{"formula": "YSc2Pd3", "sg": "P4/mmm", "xc": "r²SCAN", "crystallographic density Dx [g/cm³]": 7.25, "energy relative to competing phases [meV/atom]": 18, "cohesive energy per atom [eV per atom]": 4.97, "DOS at the Fermi level [per eV per atom]": 0.63}
{"formula": "Rh₂MgO₄", "sg": "#227", "case": "temperature: 300, grain: 50", "xc": "Boltzmann equation in PET-MAD, on a structure that the potential relaxed and DFT didn't", "direction-averaged κL for 50 nm grains at 300 K from the phonon BTE with an MLIP [W m⁻¹ K⁻¹]": 13.22}
{"formula": "Nb₃ScC₄", "sg": "#65", "xc": "r²SCAN", "a* minus b* in the CIE L*a*b* colour space": 3.1}
{"formula": "Co₄Nb₄Si₇", "sg": "#139", "xc": "r²SCAN", "net magnetization [μ_B/atom]": 0.0}
{"formula": "half-Heusler SnPdZr", "xc": "r²SCAN", "net magnetization [μ_B/atom]": 0.0}
{"formula": "CoCaSi₂(100)", "sg": "#63", "case": "non-spin-polarized", "xc": "r²SCAN", "surface energy γ [J/m^2]": 1.3}
{"formula": "Zn₁₂Cu₆Ni", "sg": "#148", "xc": "r2SCAN+rVV10", "modulus of rigidity (G) [GPa]": 51, "modulus of elasticity [GPa]": 135}
{"formula": "Gd2W4O15", "sg": "P21/c", "xc": "r2SCAN+U", "min. optical phonon freq. [1/cm]": 41}
{"formula": "In2BiTe", "sg": "R-3m", "xc": "r²SCAN", "net magnetization [μ_B/atom]": 0.0}
{"formula": "Pd₃Se₂(011̄2)", "sg": "#155", "xc": "r²SCAN", "surface energy γ [J/m^2]": 0.8}
{"formula": "Pr₂C₂H", "sg": "#12", "xc": "r²SCAN", "crystallographic density Dx [g/cm³]": 5.84, "energy relative to competing phases [meV/atom]": 12, "DOS at the Fermi level [per eV per atom]": 0.40}
{"formula": "ordered MoTe₁.₅Se₀.₅", "sg": "#156", "xc": "r2SCAN with independent particles and HSE06's gap", "polarization anisotropy of the absorption onset [eV]": 0.15, "electronic contribution to the relative permittivity at the independent-particle level": 15.23, "theoretical maximum solar cell efficiency for a film 500 nm thick [%]": 20.7, "α(589 nm) [per μm]": 29.80}
{"formula": "Mg2Pd3Au", "sg": "P4/mmm", "case": "(102) surface", "xc": "r²SCAN", "surface energy γ [J/m^2]": 1.4}
{"formula": "rutile magnesium fluoride", "xc": "DD-r2SCANH", "calculated energy gap [eV]": 13.7, "measured": "band gap = 12.4 eV (reflectance)"}
{"formula": "PdSe (palladium(II) selenide)", "sg": "#84", "xc": "r2SCAN+rVV10", "net magnetization [μ_B/atom]": 0.0}
{"formula": "In₉Ni₄Dy₁₁", "sg": "#65", "xc": "r²SCAN", "atomic volume [Å^3/atom]": 23}